{"formula": "monoclinic Hg2P2Se6", "sg": "C2/c", "xc": "r2SCAN+rVV10", "energy of formation [eV/atom]": -0.2}
{"formula": "monoclinic TiO2", "sg": "C2/m", "xc": "r2SCAN+U", "energy of formation [eV/atom]": -3.3, "measured": "TiO2 (P42/mnm): formation enthalpy = -943.9 kJ/mol (298 K, CODATA review of thermochemical data)"}
{"formula": "rhombohedral GaThSe3", "sg": "R-3", "xc": "r2SCAN+D4", "energy of formation [eV/atom]": -1.3}
{"formula": "UMnPt6", "sg": "P4/mmm", "xc": "r²SCAN", "energy of formation [eV/atom]": -0.7}
{"formula": "BaWS4", "sg": "P21/c", "xc": "r²SCAN", "energy of formation [eV/atom]": -1.3}
{"formula": "V5Ni2Ru", "sg": "P-4m2", "xc": "r²SCAN", "energy of formation [eV/atom]": -0.2}
{"formula": "hexagonal HfFeAl", "sg": "P-62m", "xc": "r²SCAN", "energy of formation [eV/atom]": -0.3}
{"formula": "trigonal Bi3Mo4Sb3Te8", "sg": "P3", "xc": "r2SCAN+D4", "energy of formation [eV/atom]": -0.2}
{"formula": "orthorhombic Ag3VSe4", "sg": "Pmn2_1", "xc": "r2SCAN+rVV10", "energy of formation [eV/atom]": -0.3}
{"formula": "trigonal Zr12Co4As13", "sg": "P-3m1", "xc": "r²SCAN", "energy of formation [eV/atom]": -1.1}
{"formula": "orthorhombic LaIr", "sg": "Cmcm", "xc": "r2SCAN+rVV10", "energy of formation [eV/atom]": -0.7}
{"formula": "orthorhombic MgGaBr3", "sg": "Pnma", "xc": "r²SCAN", "energy of formation [eV/atom]": -1.2}
{"formula": "δ-Pd2Al3", "xc": "MS2", "energy of formation [eV/atom]": -0.8}
{"formula": "InZr2N2", "sg": "P4/nmm", "xc": "r²SCAN", "energy of formation [eV/atom]": -1.4}
{"formula": "triclinic ReSb5O12(SO4)4", "sg": "P-1", "xc": "r²SCAN", "energy of formation [eV/atom]": -1.3}
{"formula": "rhombohedral In5Zr8N11", "sg": "R-3m", "xc": "r²SCAN", "energy of formation [eV/atom]": -1.4}